First-principles data

[rev-vdW-DF2] CdPb2Te3 (C2): shear sound speed (polycrystalline) = 1.449 km s⁻¹, ΘD (elastic) = 146.6 K
[rSCAN] Au (Im-3m): V/N = 17.8 Å^3/atom; vs lab value: Au (Fm-3m): volume = 16.96 Å³/atom (diffraction)
[GGA-PBEsol] ordered Cd0.5Zn0.5TiO3 (R3): formation energy = -2.38 eV per atom
[GGA-PBEsol] ordered Ga0.5Al0.5N (R-3m), under biaxial strain of -1% in the (0001) plane: lattice parameter a = 2.896 Å, cell length c = 14.37 Å, volumetric mass density = 5.952 g/cm^3, nearest-neighbor distance averaged over all atoms = 2.042 Å, shortest N–neighbor distance in the first coordination shell = 2.028 Å, maximum first-shell N–neighbour separation r_max = 2.086 Å
[PET-OMat-S (machine-learned potential)] YbTiWO6 (P4mm): V/N = 13.1 Å^3/atom
[r²SCAN] ordered In0.4Ga0.6N (R3m): V/N = 13.1 Å^3/atom
[PET-OMat-S (machine-learned potential)] TiMoCu4 (F-43m) (remark: without LO-TO splitting): highest-frequency Γ mode without LO–TO splitting = 356 cm⁻¹
[GGA-PBE] PdPtSn8 (C222), uniaxially strained by +3% along [100]: V/N = 25.7 Å^3/atom